Simulation summary

Compound, Symmetry, System, Method, Remark, Result, lab value
TaNi, P4/nmm, -, SevenNet-l3i5 (machine-learned potential), without LO-TO splitting, top zone-centre optical mode 230 cm^-1, -
Mn2FeAl3, P4/mmm, +2.25% shear strain between [001] and [110], PBEsol, without LO-TO splitting, top zone-centre optical mode 369 cm^-1, -
Sr2CuO3, Immm, +1% biaxial strain in the (010) plane, LDA, -, mean density of states in a window of roughly ±0.2 eV centred on E_F 0.117 states/eV per atom; E(ε) − E(0) 2.005 meV/atom; average in-plane stress (tensile positive) 2.213 GPa, -
K2NiF4-type Ca2SiO4, I4/mmm, "biaxial ε_∥ = +1%, (100) plane", PBE0, -, V/N 10.7 Å³ per atom, unstrained Ca2SiO4 (P21/c): volume = 12.24 Å³/atom (diffraction)
InCuSSe, I212121, -, PET-MAD-S 1.6 (machine-learned potential), -, formation enthalpy -0.60 eV per atom, -
NiAs-type AlAs, P63/mmc, uniaxial strain ∥ [0001]: -1%, PET-OMat-S (machine-learned potential), -, lowest ω_opt(Γ) (< 0 if imaginary) 143.3 cm^-1, -
IrRhPt10, I4/mmm, -, r2SCAN, -, lowest ω_opt(Γ) (< 0 if imaginary) 48.08 cm^-1, -
cubic Mg2Ge, -, -, PET-MAD-S 1.6 (machine-learned potential), without LO-TO splitting, top zone-centre optical mode 266 cm^-1, -
Co3Al3Ta2, C222, -, r2SCAN, doubtful, magnetic moment 0.40 μB/atom, -
BaSb, C2/m, -, PBEsol, -, bulk modulus B_0 31 GPa, -
Cs4AuCuAs2, C2/m, -0.75% uniaxial strain along [100], r2SCAN, -, E(ε) − E(0) 0.108 meV/atom; σ_uniaxial (tensile > 0) -0.130 GPa, -
Hf2ScN3, P-3m1, -, r2SCAN, -, "mean density of states in a window of roughly ±0.2 eV centred on E_F 0.243 states/eV per atom; isotropically averaged Drude plasma energy 7.122 eV; intraband plasma frequency ω_p (E ∥ ab) 7.463 eV; ħω_p,c 6.388 eV; (ρλ)_avg over directions 9.440 10⁻¹⁶ Ω m²; ρλ figure of merit for basal-plane transport 8.608 10⁻¹⁶ Ω m²", -